formula & space group & experiment & method & volume [Å³ per atom] \\
\hline
Bi$_{2}$HgIr$_{7}$Rh$_{2}$Sn$_{8}$ & R-3m, #166 & - & DFT (r2SCAN) & 20.9 \\
Al$_{13}$O$_{9}$ & Pmc2$_{1}$, #26 & - & r2SCAN+rVV10 & 12.2 \\
r-BS & R-3m, #166 & - & vdW-DF-cx & 13.6 \\
CsP$_{3}$Th$_{2}$ & P-3m1, #164 & - & hybrid DFT (HSE06) & 30.7 \\
Ba$_{3}$In$_{2}$O$_{4}$Y & P-42$_{1}$m, #113 & - & DFT (r2SCAN) & 22.9 \\
Ga$_{2}$Li$_{6}$S$_{12}$WZn$_{3}$ & P222, #16 & - & DFT (r2SCAN) & 20.4 \\
K$_{2}$O$_{7}$W$_{2}$ & P2$_{1}$/c, #14 & volume = 14.36 Å³/atom (diffraction) & DFT (r2SCAN) & 14.6 \\
HfZnAs2 & P3m1 & - & hybrid DFT (HSE06) & 21.8 \\
Hf$_{11}$NiO$_{24}$ & P-1, #2 & - & DFT (r2SCAN) & 11.4 \\
Ac$_{2}$C$_{2}$N & C2/m, #12 & - & DFT (r2SCAN) & 19.9 \\
BeCo$_{2}$Si & Fm-3m, #225 & - & DFT (PBEsol) & 9.3 \\
Al$_{3}$Co$_{4}$Fe & P4/mmm, #123 & - & DFT (r2SCAN) & 11.4 \\
Chevrel-phase MgMo$_{3}$Se$_{4}$ & P-1, #2 & - & DFT (r2SCAN) & 20.4 \\
Zr7Ni2As8 & Pm & - & DFT (r2SCAN) & 20.0 \\
RuSTe & P2$_{1}$/c, #14 & - & r2SCAN+rVV10 & 19.0 \\
fluorite-type O$_{2}$Sn & - & O2Sn (P42/mnm): volume = 11.91 Å³/atom (diffraction) & hybrid DFT (HSE06) & 10.7 \\
Cu$_{16}$Nb$_{12}$O$_{48}$Ta$_{3}$W & Cm, #8 & - & DFT (r2SCAN) & 13.7 \\
FSbSrZn & P4/nmm, #129 & - & DFT (r2SCAN) & 21.9 \\
Ag$_{2}$HgS$_{4}$Si & I-4, #82 & - & r2SCAN+rVV10 & 22.1 \\
PaGe & Pnma & - & DFT (r2SCAN) & 22.9 \\
Ni4AgBi5 & Cmcm & - & rev-vdW-DF2 & 20.8 \\
Pd$_{2}$Ta & I4/mmm, #139 & Pd2Ta (Immm): volume = 15.36 Å³/atom (diffraction) & DFT (LDA) & 15.2 \\
BiPaPd$_{6}$ & P4/mmm, #123 & - & DFT (r2SCAN) & 17.5 \\
Ba$_{2}$CsO$_{12}$ReW$_{2}$ & P-1, #2 & - & DFT (r2SCAN) & 18.0 \\
Al$_{3}$IrNb$_{2}$ & P6$_{3}$/mmc, #194 & - & DFT (r2SCAN) & 15.4 \\
Bi$_{12}$MoSb$_{11}$Te$_{36}$ & P1, #1 & - & r2SCAN+rVV10 & 33.8 \\
BiLu$_{3}$O$_{6}$ & Ia-3, #206 & - & DFT (r2SCAN) & 14.7 \\
C$_{24}$Hf$_{20}$KSe$_{4}$Ta$_{6}$ & P2/m, #10 & - & DFT (r2SCAN) & 13.7 \\
Ag$_{2}$AuIn$_{3}$O$_{6}$ & C2/m, #12 & - & r2SCAN+rVV10 & 14.6 \\
hexagonal Mn$_{3}$Sn & P6$_{3}$/mmc, #194 & volume = 15.77 Å³/atom (diffraction) & DFT (r2SCAN) & 16.5 \\
Lu2Zn4ThO4S5 & I-4m2 & - & DFT (r2SCAN) & 18.3 \\
Ga$_{2}$Mo$_{3}$N & P4$_{1}$32, #213 & - & DFT (r2SCAN) & 13.2 \\